DFT results

[rVV10] Ba3La3AlGa2Si3 [#5]: DOS within ~0.4 eV of EF = 0.772 states/eV per atom
[DFT (PBEsol)] ScZrZn [#129], cell parameters taken from ScZrAl: out-of-plane (c-axis) ρλ product = 22.26 10⁻¹⁶ Ω m²
[WC] KBaSb [#129]: electron effective mass m* = 0.25 m_0
[HISS] LaRuSi [#129]: DOS within ~0.4 eV of EF = 0.533 states/eV per atom
[hybrid DFT (HSE06)] FePt2Ni [#123] (remark: without LO-TO splitting): top zone-centre optical mode = 245 cm^-1
[PET-OMat-S+D3(BJ) (machine-learned potential)] Al7NP3As3 [#160]: minimum optical phonon frequency ω_min at the Γ point (imaginary modes negative) = 42.32 cm^-1
[DFT (PBEsol)] SrPtP [#187]: average volume per atom = 21.5 Å³ per atom
[PBEsol+DMFT] Li2CuNi5 [I4/mmm]: largest screened d-shell local moment in the paramagnetic phase = 0.282 Bohr magnetons, largest instantaneous d-shell moment m_inst = 1.004 Bohr magnetons, m*/m_band = 2.165
[r2SCANh] AuCu2PSe4 [#121], cell parameters taken from AgCu2PSe4: theoretical minimum vertical band gap = 0.699 eV
[DFT (r2SCAN)] Ba3PtAu2P3 [#155]: average volume per atom = 25.3 Å³ per atom
[DFT (PBEsol)] CuMg3Zn2 [#38]: average volume per atom = 17.5 Å³ per atom
[DFT (r2SCAN)] WAu3 [#129]: density ρ = 18.70 g/cc, mean nearest-neighbour distance = 2.784 Å, unit-cell parameter a = 3.369 Å, unit-cell edge length c = 12.12 Å, mean distance between the tungsten site and the 9 closest atoms = 2.785 Å
[hybrid DFT (HSE06)] ZnMoN2 [#194], +1% biaxial (0001) strain at constant perpendicular cell length: theoretical E_gap = 0.95 eV
[r2SCAN+D3(BJ)] Sb4S2Te3Se [#6]: harmonic average of the effective mass of holes over crystal directions = 0.203 m_0, maximum phonon frequency at Γ (simulation cell) = 216.3 cm^-1, enthalpy of mixing ΔH_mix from the R-3m end members Sb2STe2 and Sb2SSe2 = 2.248 meV per atom
[mBEEF] isoferroplatinum (FePt3), under uniaxial strain of +1.5% in the [110] direction (remark: not the ground state): magnetization M = 1.11 μB per atom [lab value: unstrained Fe0.25Pt0.75 (alloy, Fm-3m): saturation moment per atom 0.94 μB (4.2 K, magnetization)]
[DFT (LDA)] SrNiSeO6 [#149] (remark: doubtful): static dielectric constant ε0 = 10.8
[DFT (PBEsol)] Mg3AgGa2Al3 [#189]: bulk modulus K = 69 GPa
[hybrid DFT (HSE06)] GeSnO4 [Cmmm]: theoretical E_gap = 2.93 eV
[DFT (PBEsol)] RbCsMgBrCl3 [#107]: Hill-averaged shear modulus GH = 8.98 GPa, E_VRH = 23.19 GPa, elastic constant C11 = 40.69 GPa, elastic constant C12 = 12.11 GPa, elastic constant C13 = 9.13 GPa, elastic constant C33 = 27.96 GPa
[hybrid DFT (HSE06)] La2Pt2Zn [#71] (remark: without LO-TO splitting): top zone-centre optical mode = 167 cm^-1
[PET-OMAD-S+D3(BJ) (machine-learned potential)] GaOF [#160], under an applied pressure of 6 GPa (remark: without LO-TO splitting): top zone-centre optical mode = 586 cm^-1
[PBEsol+DMFT] LaMn2Ge2N [#65], +1% biaxial strain parallel to (001): largest screened d-shell local moment in the paramagnetic phase = 2.504 Bohr magnetons, largest instantaneous d-shell moment m_inst = 2.920 Bohr magnetons
[hybrid DFT (HSE06)] CoNiGeSi3 [#160], under uniaxial strain of +0.8% in the [0001] direction: average volume per atom = 13.1 Å³ per atom
[vdW-DF3-opt2] InBPSb [#160] (remark: doubtful: it includes the strain energy of another functional's geometry): ΔHf = 0.22 eV atom⁻¹
[PET-OMAD-S (machine-learned potential)] Mg2AgAlSe4 [#121]: elastic constant C44 = 20.37 GPa, Poisson's ratio from the Hill-averaged bulk and shear moduli = 0.359, longitudinal acoustic velocity (polycrystalline average) = 4.205 km s⁻¹, polycrystalline shear wave velocity = 1.971 km s⁻¹, elastic Debye temperature θD = 225.6 K
[DFT (r2SCAN)] Fe7Co [#229]: minimum optical phonon frequency ω_min at the Γ point (imaginary modes negative) = 164.7 cm^-1
[DFT (PBEsol)] Be2HgZnTe4 [#156] (remark: without LO-TO splitting): top zone-centre optical mode = 480 cm^-1
[DFT (PBEsol)] Cd4MgS4Se [R3m], +2.4% biaxial strain in the (11-20) plane, other dimensions held: minimum optical phonon frequency ω_min at the Γ point (imaginary modes negative) = 30.36 cm^-1
[DFT (r2SCAN)] Ru3Zn2Si [#65], cell parameters taken from Ru3Al2Si: mean nearest-neighbour distance = 2.495 Å, mean distance between the zinc site and the 14 closest atoms = 2.741 Å
[DFT (r2SCAN)] CsBiS2 [#166]: harmonic average of the effective mass of holes over crystal directions = 0.850 m_0
[DFT (PBEsol)] W3Fe5 [#123], under an applied pressure of 1.5 GPa: magnetization M = 1.12 μB per atom
[hybrid DFT (HSE06)] ZrZn2Ge [#139]: DOS within ~0.2 eV of EF = 0.346 states/eV per atom, average vF = 6.604 10⁵ m/s